Simulation summary

Crystal	Space group	System	measured	Functional	Remark	Result
Al2Sc2YN5	I4/mmm	-	-	SevenNet-0 (machine-learned potential)	-	volume 11.3 Å^3/atom
Ga2SeS4	C2/m	-	-	DFT (LDA)	doubtful: the cell and its end members may not have kept one structure	E_mix (ref. Ga2Se5 and Ga2S5, both C2/m) -57.57 meV atom⁻¹
Os3Ta	Pm-3m	-	-	DFT-r2SCAN	-	volume 14.9 Å^3/atom
V3Ba2O9	P21	-	volume 14.70 Å³/atom (diffraction)	HSE12	-	volume 15.0 Å^3/atom
V2AlC MAX phase	P63/mmc	-0.5% biaxial strain in the (10-10) plane	-	r²SCAN+D3(BJ)-ATM	-	density of states within about 0.2 eV of the Fermi energy 0.529 states/eV per atom; strain energy per atom 0.720 meV atom⁻¹; ⟨σ∥⟩ (tension positive) -2.089 GPa
Li2Na2SeTe	P4mm	-	-	DFT (LDA)	-	E_f -0.96 eV atom⁻¹
Al3As2Sb	Imm2	-	-	PET-OMat-S (machine-learned potential)	without LO-TO splitting	highest optical phonon frequency at Γ 343 1/cm
indium monoantimonide	-	-	thermal conductivity 16 W/(m K) (300 K, lattice part)	DFT-r2SCAN	-	average κL at 300 K 16.08 W/m·K; isotopically pure lattice thermal conductivity κ_pure at 300 K, averaged over x, y and z 16.19 W/m·K
AuAg3Y2Mg2	I4mm	-	-	PET-OMAD-S (machine-learned potential)	-	E_f -0.40 eV atom⁻¹
TaInSr2O6	C2/m	-	TaInSr2O6 (P21/c): band gap 3.84 eV (powder, diffuse reflectance)	WC	-	calculated bandgap 3.98 eV
Pb3ZrSr4O12	P-1	-	-	SevenNet-0 (machine-learned potential)	-	E_f -2.14 eV atom⁻¹
Pd2ScZn2	C2/m	on the lattice of Mg2ScPd2	-	DFT-PBEsol	without LO-TO splitting	highest optical phonon frequency at Γ 185 1/cm
Au5V	P4/mmm	-	-	DFT-HSE06	not the ground state; doubtful; without LO-TO splitting	highest optical phonon frequency at Γ 239 1/cm
Mo3AsP2	P-6m2	-	-	DFT-r2SCAN	-	density of states within about 0.2 eV of the Fermi energy 0.408 states/eV per atom; intraband plasma frequency ωp (isotropic average) 5.288 eV; unscreened plasma energy in the basal plane 4.991 eV; c-axis Drude plasma frequency 5.836 eV; bulk resistivity × MFP, directional mean 11.65 10⁻¹⁶ Ω m²; resistivity–mean free path product in the basal plane 13.11 10⁻¹⁶ Ω m²
AgCu2Al2	P3m1	-	-	DFT-PBEsol	-	lowest zone-center optical phonon frequency (negative if imaginary) 100.1 1/cm
Mg3GeO	Pm-3m	-	-	TPSS	-	calculated bandgap 0.00 eV
ZnHg3SeTe3	Pmm2	+2.4% biaxial strain in the (001) plane	-	DFT-r2SCAN	-	a 4.600 angstrom; cell length b 9.201 angstrom; cell parameter along the c axis 6.160 angstrom; theoretical density 7.190 g/cm³; ⟨dNN⟩ 2.686 angstrom; shortest bond length from Zn to its first coordination sphere 2.653 angstrom
AgGeP	R3m	on the lattice of AgSiP	-	r²SCANh	-	calculated bandgap 1.11 eV
InGaAlP3	Pmm2	-	-	TASK	-	hole conductivity effective mass (directional harmonic mean) 0.332 m_0
HfRhCuSi2	I-4m2	-	-	MACE-MPA-0 (machine-learned potential)	-	incompressibility 170 GPa
Zn2TiMg	Fm-3m	-	-	DFT (LDA)	-	calculated bandgap 0.00 eV
lithium selenoindate	P-4m2	-	-	PET-MAD-S 1.6 (machine-learned potential)	-	incompressibility 36 GPa
Bi2Te2Se	P21/m	-	-	DFT (LDA)	-	volume 31.9 Å^3/atom
Sn3SrTe3Se	Amm2	-	-	DFT-r2SCAN	-	conduction-band effective mass 0.10 m_0
Ga2AuZr	P4/mmm	-	-	TM	-	volume 17.2 Å^3/atom
Ru2AlSc	Fm-3m	-	-	AM05	-	calculated bandgap 0.00 eV
CuSr2O4	I4/mmm	-	-	r²SCAN+rVV10	-	E_f -2.09 eV atom⁻¹
Al2Ba2O5	I-42m	-	-	DFT-PBEsol	doubtful: two programs disagree under PBEsol	hole conductivity effective mass (directional harmonic mean) 2.274 m_0
Sn3CdS4	P4/mmm	-	-	DFT-r2SCAN	-	E_f -0.48 eV atom⁻¹
Zr3Se4Te2	P3m1	-	-	rVV10	-	density of states within about 0.2 eV of the Fermi energy 0.235 states/eV per atom; Voigt–Reuss–Hill shear modulus 19.87 GPa; E_VRH 49.44 GPa; elastic stiffness c11 85.35 GPa; elastic stiffness c12 19.47 GPa; elastic stiffness c13 13.25 GPa
Ga2In2TeSe2S	Cm	-	-	r²SCAN+D3(BJ)	-	theoretical density 5.118 g/cm³; ⟨dNN⟩ 2.492 angstrom; a 16.93 angstrom; cell length b 3.916 angstrom; cell parameter along the c axis 6.794 angstrom; lattice angle β of the conventional cell 98.39 deg
MoV5	C2/m	-	-	DFT-HSE06	doubtful: it relaxed to a cell whose proportions differ from the given one's by over 8%	calculated bandgap 0.00 eV